Ta4AsP3 (Cm)
functional: PBE
volume: 16.3 Å^3/atom

Ta3Sb (Pm-3n)
functional: SCAN
calculated Eg: 0.00 eV
experiment: band gap = 0 eV (a metal, no gap)

RuPtNi2Si2Ge2 (Pm), superlattice, 1/1 stacking
functional: PBEsol
volume: 13.8 Å^3/atom

GeBrI, sheet, two layers, turned 180°, I over Ge
functional: HSE06
remark: doubtful
EA: 4.23 eV

Pt2GeSi (Pmn2_1)
functional: PBE
formation energy: -0.56 eV atom⁻¹

In2SeS, 2D slab, bilayer, 180° twist, Se on top of In
functional: LDA
remark: doubtful
EA: 5.17 eV

PbSnSTe (R3m)
functional: r2SCAN
calculated Eg: 0.40 eV

HfZrV4 (Pmma), 2 + 2 superlattice
functional: r2SCAN
volume: 16.4 Å^3/atom

CdZn3S2Te2 (P3m1)
functional: LDA
calculated Eg: 0.00 eV

NiPdSi2 (P2_1/m)
functional: r2SCAN+rVV10
density of states within about 0.4 eV of the Fermi energy: 0.300 states/eV per atom

wurtzite aluminum arsenide (P6_3mc)
functional: PBE
remark: doubtful
effective mass of electrons: 0.19 m₀
experiment: AlAs (zincblende, F-43m): electron mass = 0.35 m_e (300 K)

GeSnSSe (P4/mmm)
functional: PET-OMat-S (machine-learned potential)
formation energy: -0.26 eV atom⁻¹

WS2 (tungsten disulphide), 2D slab, bilayer, parallel stacking, S over W
functional: PBE+D3(BJ)
remark: doubtful
ionization potential (IP): 5.26 eV

NbTiGe2 (Pmmm)
functional: rSCAN
density of states within about 0.4 eV of the Fermi energy: 0.531 states/eV per atom

NbS2 (niobium disulphide), 2D slab, bilayer, parallel stacking, S over Nb
functional: r2SCAN
density of states within about 0.2 eV of the Fermi energy: 0.623 states/eV per atom

Pb2HfZrO6 (P4mm), superlattice, 1/1 stacking
functional: SevenNet-l3i5+D3(BJ) (machine-learned potential)
volume: 14.6 Å^3/atom

CoPdNi (P3m1)
functional: PBEsol
volume: 12.0 Å^3/atom

InGaSSe, sheet, two layers, turned 180°, Se over Ga
functional: revPBE+D3(BJ)
ionization potential (IP): 5.77 eV

NaTi2O3 (P-3m1)
functional: PBE
calculated Eg: 0.00 eV

WSeTe, 2D slab, bilayer, parallel stacking, Te over W
functional: PET-OMat-S+D3(BJ) (machine-learned potential)
interlayer binding energy of the bilayer: 0.556 J/m²

Ga2Al2Se3S3 (P1), superlattice, 1/1 stacking
functional: PET-OMat-S (machine-learned potential)
formation energy: -0.78 eV atom⁻¹

MoTe2 (molybdenum ditelluride), 2D slab, bilayer, 180° twist, Te above a hollow site
functional: HSE06@PBE
remark: doubtful: the step to a band edge, which was taken from another method's bands, may not hold here
calculated smallest direct gap: 1.670 eV

BiAlO3 (R3m)
functional: PBEsol
orientationally averaged effective hole mass (harmonic average): 1.367 m₀

VPO3, 2D slab, 180°-twisted bilayer, O-on-O stacking
functional: PBE+D3(BJ)
remark: doubtful: the cells may be in different spin or electronic states, so their differences needn't come from the stated change
EA: 4.23 eV

BN, sheet, two layers, turned 180°, N over a hollow
functional: rev-vdW-DF2
remark: doubtful
calculated Eg: 4.10 eV

GaAlNAs (P3m1)
functional: PBEsol
unit-cell edge length a: 3.565 Å
unit-cell edge length c: 5.991 Å
D_calc: 4.675 g/cm3
avg. NN distance rNN: 2.060 Å
average Al nearest-neighbor distance: 1.881 Å

A15 Zr3Hg
functional: LDA
density of states within about 0.4 eV of the Fermi energy: 0.764 states/eV per atom

WTe2, sheet, two layers, parallel, Te over Te
functional: LDA
EA: 3.87 eV

HfVCN (P4/mmm)
functional: PBE
remark: doubtful
density of states within about 0.4 eV of the Fermi energy: 0.630 states/eV per atom

Li2ZnO2 (P-3m1)
functional: PBEsol
volume: 8.7 Å^3/atom

HgMgSe2 (P6_3mc)
functional: PBEsol
calculated Eg: 0.22 eV

ZrTiBr2, 2D slab
functional: PBE+D3(BJ)
remark: doubtful
WF: 4.11 eV